First-principles data

Formula & Symmetry & Case & Functional & Remark & Result & measured \\
\hline
AlNbO$_{6}$Pb$_{2}$ & Fm$\bar{3}$m & - & SevenNet-l3i5 (machine-learned potential) & - & wavenumber of the lowest-lying optical phonon at the Brillouin zone centre (negative if imaginary) -32.61 cm^-1 & - \\
BiKO$_{8}$W$_{2}$ & I$\bar{4}$ & - & WC & - & heat of formation -2.1 eV/atom & - \\
AuGaS$_{2}$ & P4$_{2}$/m & with the lattice vectors of AuAlS$_{2}$ & GGA-PBEsol & - & static dielectric constant κ 7 & - \\
Hf$_{2}$NbSn & P4/mmm & - & GGA-PBEsol & - & heat of formation -0.3 eV/atom & - \\
Ge$_{3}$SeSn$_{2}$Te$_{4}$ & Imm2 & - & HSE & - & heat of formation -0.1 eV/atom & - \\
fergusonite O$_{4}$TaY & C2/c & - & DD-RSH-CAM & - & calculated band gap 7.1 eV & optical gap = 5.0 eV (single crystal, absorption edge from Tauc plots of polarized transmittance) \\
Mg$_{2}$SSe$_{3}$Zn$_{2}$ & C2 & - & GGA-PBEsol & - & heat of formation -1.0 eV/atom & - \\
LaCu2Al3 & P6/mmm & - & PET-OMAD-S (machine-learned potential) & - & wavenumber of the lowest-lying optical phonon at the Brillouin zone centre (negative if imaginary) 111.1 cm^-1 & - \\
r-BN & R3m & - & r2SCAN+rVV10 & without LO-TO splitting & top zone-centre optical mode 1364 cm^-1 & highest zone-centre phonon = 1366 cm⁻¹ (rhombohedral, ABC stacking, powder, Raman spectroscopy) \\
GaSeF & R3m & at 6 GPa & rVV10 & - & wavenumber of the lowest-lying optical phonon at the Brillouin zone centre (negative if imaginary) 126.4 cm^-1 & - \\
Ca$_{2}$CuIrN$_{2}$ & Pmmm & - & MACE-MPA-0 (machine-learned potential) & - & K$_{0}$ 78 GPa & - \\
FeGa & Pm$\bar{3}$m & with the lattice vectors of FeAl & DFT-LDA & - & N(E) within ~0.2 eV of E$_{F}$ 1.110 states/eV per atom; average v$_{F}$ 2.996 10⁵ m/s; spin polarisation in the vicinity of the Fermi level -68.18 %; largest local magnetic moment (spin contribution) 0.641 μ_B & - \\
Hg$_{2}$Pb$_{4}$Se$_{3}$Te$_{3}$ & Cm & - & GGA-PBEsol & - & wavenumber of the lowest-lying optical phonon at the Brillouin zone centre (negative if imaginary) 16.89 cm^-1 & - \\
Au$_{3}$Mg$_{2}$Sb & P$\bar{3}$m1 & - & HSE & - & heat of formation -0.3 eV/atom & - \\
MoNb$_{5}$Sn$_{2}$ & P$\bar{4}$m2 & - & PET-OMAD-S (machine-learned potential) & - & heat of formation -0.2 eV/atom & - \\
Pd$_{2}$Pt & Cmcm & - & HSE & - & wavenumber of the lowest-lying optical phonon at the Brillouin zone centre (negative if imaginary) 105.4 cm^-1 & - \\